double perovskite Sr2CaMoO6: calculated and measured properties

Band gap. Calculations give 3.79 eV with HSE06, 3.62 eV with r2SCANh, 2.39 eV with PBE, 4.28 eV with GW (G0W0 from r2SCAN), 2.77 eV with r2SCAN+rVV10, 4.60 eV with evGW0, 4.30 eV with an optimally tuned hybrid with spin-orbit coupling, 4.64 eV with DD-r2SCANH with spin-orbit coupling and 2.77 eV with r2SCAN. Measurements give 2.7 eV (optical gap, at room temperature, from the onset of optical absorption).

Volume. Calculations give 13.8 Å³/atom with r2SCAN, 13.74 Å³/atom with HSE06, 14.11 Å³/atom with PBE, 13.71 Å³/atom with r2SCANh and 13.65 Å³/atom with r2SCAN+rVV10. Measurements give 13.79 Å³/atom (diffraction).